monoclinic BeRb2SiS4 (space group C2/c)
functional: r2SCAN
calculated density: 2.89 g/cc
decomposition energy ΔE_d (compound minus competing phases): 42 meV/atom
cohesive energy E_c: 3.98 eV atom⁻¹

NaCl-type strontium oxide
functional: r2SCAN+rVV10
V/N: 17.0 A^3/atom
lab value: volume 17.18 Å³/atom (diffraction)

Fe2GaB2 (space group Cmmm)
functional: r2SCAN
compression modulus: 226 GPa

monoclinic OsSbS (space group P21)
functional: r2SCAN+rVV10
calculated density: 10.28 g/cc
decomposition energy ΔE_d (compound minus competing phases): 65 meV/atom
cohesive energy E_c: 5.10 eV atom⁻¹
lab value: OsSbS (arsenopyrite type, P21/c): density 10.35 g/cm³ (298 K, X-ray density)

orthorhombic potassium cadmium fluoride (space group Pnma)
functional: HSE06 with spin-orbit coupling
difference between the direct and fundamental band gaps (HSE06+SOC): 0.06 eV
HSE06 band gap reduction due to spin-orbit coupling: 0.01 eV

tetragonal Ti5C4N (space group I4/m), Cu at infinite dilution
functional: r2SCAN
dilute heat of solution of Cu: 2.56 eV
enthalpy of solution of Cu at saturation: 2.56 eV
volume change per Cu solute atom: 11.0 Å^3
change in heat of solution ΔH_sol on going from the elemental reference to saturation: 0.00 eV

monoclinic NbKSe2 (space group P21/m)
functional: r2SCAN+rVV10
heat of formation: -1.16 eV atom⁻¹

orthorhombic SnMgKRbS4 (space group I222)
functional: r2SCAN
V/N: 26.2 A^3/atom

tetragonal Be2SiC2 (space group P-4m2), interstitial H (H_i)
functional: r2SCAN, against HSE06's band edges
H⁺ interstitial formation energy at the valence band edge: 0.63 eV

tetragonal CdMgSiS4 (space group I-4)
functional: r2SCAN+rVV10
shear modulus: 15 GPa
Young's modulus E: 40 GPa

trigonal HgAs2O6 (space group P-31m), (10-12) surface plane
functional: HSE06, with the vacuum from r2SCAN+rVV10
HSE06-calculated ionization energy (IE): 8.47 eV
HSE06 electron affinity of the most stable surface: 5.83 eV

tetragonal AlGaTi2 (space group P4/mmm), slab: large
functional: r2SCAN
remark: −0.15 eV on another face
r²SCAN adsorption energy difference ΔE_Cl − ΔE_OH: -0.44 eV